DFT results

Task: estimate the PET-MAD-S 1.6 (machine-learned potential) result for trigonal TaMoCN (space group P3m1) (P3m1-type order, 12% pairs of dissimilar atoms).
Answer: atomic volume 11 A^3/atom

Task: estimate the LDA result for NiAs-type IrSn (space group P63/mmc) (P = 12 GPa).
Answer: atomic volume 18 A^3/atom
As measured, IrSn (P63/mmc) at ambient pressure has a volume of 19.05 Å³/atom (diffraction).

Q: What does r²SCAN give for monoclinic W3Ta2MoAl2 (space group Pm)?
A: The atomic volume is 16 A^3/atom.

Task: estimate the CHGNet 0.3.0 (machine-learned potential) result for trigonal Rb3ErV2O8 (space group P-3m1) (ε_biax = +1.2% in the (11-20) plane) (remark: not the ground state).
Answer: atomic volume 19 A^3/atom